Calculated properties

compound	symmetry	system	experimental value	theory	computed direct gap E_g,dir [eV]
antifluorite Rb2Se	Fm-3m	+0.75% biaxial strain in the (001) plane	-	LDA	2.231
InAl2N3	#119	-	-	B3LYP	3.453
zincblende boron phosphide	#216	under biaxial strain of -2.4% in the (001) plane	BP (F-43m): smallest direct gap 4.25 eV (film, photo- and electroreflectance)	WC	3.302
chalcopyrite AgGaS2	I-42d	-	band gap 2.7 eV	PBE	0.836
ZnSe (zinc(II) selenide)	-	-	band gap 2.6 eV (cubic)	PBE	1.149
Al4P3As	P-4m2	-	-	HSE06@PBE	2.196
alpha-germanium monotelluride	-	under biaxial strain of -0.8% in the (0001) plane	-	HSE06@PBE	1.055
rocksalt magnesium selenide	#225	uniaxial [110] strain of +1.5%	unstrained MgSe (zinc blende, F-43m): band gap 4.05 eV (300 K)	GW (G₀W₀@PBEsol)	3.656
ScInN2	#115	uniaxial [001] strain of -1.2%	-	GW (G₀W₀@PBEsol)	2.802
delafossite AgInO2	R-3m	at 4 GPa	AgInO2 (3-layer polytype, R-3m) at ambient pressure: smallest direct gap 3.0 eV (powder, diffuse reflectance)	revPBE	1.255
GeSi5	I-4m2	-	-	HSE06@PBE	1.158
Be2C (beryllium carbide)	#225	-	-	r²SCAN+rVV10	4.612
GaAl2N3	#139	under biaxial strain of -2.25% in the (100) plane	GaAl2N3 (alloy, P63mc): band gap 4.87 eV (film, optical transmittance and reflectance)	GW (G₀W₀@PBE)	4.896
antifluorite Na2Se	Fm-3m	+1% biaxial strain in the (111) plane	-	PBE0@PBE	3.575
half-Heusler HfPtGe	-	-	-	WC	1.441
zincblende beryllium sulphide	-	-	-	AM05	5.567
alpha-aluminium fluoride	-	-	band gap 11.0 eV (approximate value)	PBE	7.856
NaCl-type barium telluride	-	-	-	PBEsol	1.797
inverse perovskite lithium barium fluoride	-	-	band gap 9.8 eV	LDA	6.638
InAl3P4	#121	-	-	SCAN	2.034
LaYO3 (lanthanum yttrium oxide)	#156	-	-	PBE	4.428
spinel zinc aluminum selenide	-	-	ZnAl2Se4 (I-4): band gap 3.52 eV (13 K, optical energy gap)	PBE	1.645
rocksalt strontium telluride	#225	(111) biaxial strain, ε_∥ = +3.6%, ε_⊥ = 0	unstrained SrTe (Fm-3m): smallest direct gap 3.6 eV (optical spectroscopy)	HSE06@PBE	3.273
BN (boron nitride)	#216	+3% strain along the [110] axis, no transverse cell relaxation	BN (hexagonal (layered), P63/mmc): smallest direct gap 6.42 eV (film, 300 K, photocurrent excitation spectroscopy)	HSE06@PBE	10.04